DFT results

ordered GaTe0.75Se0.25 in P3m1, #156, +2.25% (0001) biaxial strain by PBE+D3(BJ) -> volume per atom 29.5 Å³ per atom
ordered Cs0.5K0.5GeBr3 in Pm, #6 by r²SCAN+D3(BJ) -> calculated bandgap energy 3.40 eV
LiGaO2 (lithium gallate) in P4/mmm, #123, uniaxial strain ∥ [001]: -0.8% by HSE06@PBE -> calculated direct band gap 3.388 eV [observed: unstrained LiGaO2 (Pna21): band gap 5.6 eV (powder, optical band gap)]
GaAl2Sb3 in P3m1, #156, +2.4% biaxial strain in (10-10), no Poisson relaxation by GW (G0W0 from PBE) -> calculated direct band gap 0.726 eV
Al2Cu in P-3m1, #164, +1.2% (0001) biaxial strain by EAM (force field) -> volume per atom 14.0 Å³ per atom [observed: unstrained Al2Cu (I4/mcm): volume 14.96 Å³/atom (diffraction)]
MoFeCo2P2 in P-62m, #189 by SevenNet-0 (machine-learned potential) -> elastic stiffness constant C44 59.71 GPa, isotropic Poisson ratio (VRH) 0.386, vL (polycrystal) 5.514 km/s, polycrystalline transverse sound velocity 2.377 km/s, ΘD (elastic) 352.9 K
CaMgBiF in P4/nmm, #129 by DFT-PBEsol -> elastic stiffness constant C13 31.12 GPa, elastic stiffness constant C33 66.45 GPa, elastic stiffness constant C44 21.26 GPa, isotropic Poisson ratio (VRH) 0.289, vL (polycrystal) 3.690 km/s, polycrystalline transverse sound velocity 2.009 km/s
CoPtNi2 in R3m, #160 by PET-OMat-S (machine-learned potential) -> bulk modulus B0 206 GPa
ordered AlSe0.5S0.5 in P-6m2, #187 by PBE+D3(BJ) -> bulk modulus B0 33 GPa
H4MgCdO4, sheet, +4% biaxial strain in its plane by DFT (LDA) -> electron affinity χ 2.04 eV
HfCrNbN3 in I4mm by LAK -> calculated bandgap energy 0.00 eV
Ag2ZnO2 in P21/c, #14 by DFT-PBE -> E_f -0.50 eV atom⁻¹
VHfCN in R3m by PET-OMAD-S (machine-learned potential) -> E_f -1.14 eV atom⁻¹
Cu4InBi in P-6m2, #187 by PET-OMat-S (machine-learned potential) -> E_f 0.24 eV atom⁻¹
w-boron nitride, +0.8% (11-20) biaxial strain by DFT-PBEsol -> lowest q = 0 optical phonon frequency ν_opt (minus sign if imaginary) 466.3 cm^-1, ⟨ε∞⟩ 4.661, directionally averaged long-wavelength refractive index 2.159 [observed: unstrained BN (cubic (zincblende), F-43m): refractive index 2.117 (at 589 nm, 300 K); unstrained BN (zincblende, F-43m): electronic permittivity 4.5]
SnS (tin monosulfide) in P-6m2, #187 by MACE-MPA-0 (machine-learned potential) -> bulk modulus B0 48 GPa [observed: SnS (Pnma): bulk modulus 38.68 GPa (polycrystal, 97% dense, ultrasonic speeds)]
MgAu2Al in P63/mmc, -3% uniaxial strain along [0001] by DFT-PBE -> lattice parameter along the a axis 4.441 angstrom, lattice constant c 8.454 angstrom, density 10.24 g/cc, mean distance to the closest neighbouring atom 2.707 angstrom, shortest bond length from Au to its first coordination sphere 2.664 angstrom, distance from Au to its farthest first-shell neighbor 2.943 angstrom
HfSn3Se8 in P-3m1, -3.6% biaxial strain in the (0001) plane, other dimensions held by HSE06@PBE (remark: doubtful: the step to a band edge, which was taken from another method's bands, may not hold here) -> calculated direct band gap 0.645 eV
MgCd2Zn3O6 in Cm, at 10 GPa by DFT-PBEsol -> volume per atom 12.3 Å³ per atom
AuAgSn2 in P-3m1, #164 by PET-MAD-S 1.6 (machine-learned potential) -> E_f -0.04 eV atom⁻¹
Sn3Pb3C4Ge2 in P3m1, #156, 3 GPa by rev-vdW-DF2 -> DOS within ~0.4 eV of EF 0.205 states/eV per atom
CuGaPCl in R3m, #160, uniaxial ε_[0001] = +4.5%, ε⊥ = 0 by DFT-PBEsol -> calculated direct band gap 1.068 eV
HfSn3S8 in P2/m, -0.5% biaxial strain in the (001) plane by PBE+D3(BJ) -> distance from Sn to its farthest first-shell neighbor 2.618 angstrom, strain perpendicular to the (001) plane 0.347 %
In3GaTe4 in I422 by DFT (r2SCAN) -> volume per atom 32.2 Å³ per atom
VMn3O8 in R-3m, #166, uniaxial strain ∥ [11-20]: +2.25% by PBE+D3(BJ) -> DOS within ~0.4 eV of EF 0.298 states/eV per atom, maximum local spin moment 2.909 μ_B, strain energy Es 4.781 meV/atom, uniaxial tensile stress (negative in compression) 6.425 GPa
C, sheet by DFT (LDA) -> lowest q = 0 optical phonon frequency ν_opt (minus sign if imaginary) 893.8 cm^-1
Cr3Ge in Pm-3m, #221, -1.5% (111) biaxial strain by DFT-PBEsol -> mean Fermi speed 2.305 10⁵ m/s, strain energy Es 5.676 meV/atom, average in-plane stress (σxx + σyy)/2 (tensile > 0) -4.735 GPa
ordered Sr0.5Ba0.5F2 in P4/mmm, #123 by DFT-PBEsol -> calculated direct band gap 6.482 eV
ordered Nb0.5Ta0.5C in P4/mmm, #123 by DFT (r2SCAN) -> DOS within ~0.2 eV of EF 0.324 states/eV per atom, mean Fermi speed 8.960 10⁵ m/s
WVF6Cl2 in Fm-3m, #225 by DFT (LDA) -> maximum local spin moment 2.337 μ_B
Ca4FeTaO8 in Cmmm, #65, in the unit cell of Sr4FeTaO8 by PBE+U -> total magnetic moment per atom 0.36 Bohr magnetons per atom
Ba2NaReO6 in Fm-3m, #225 by vdW-DF-C09 -> calculated bandgap energy 1.88 eV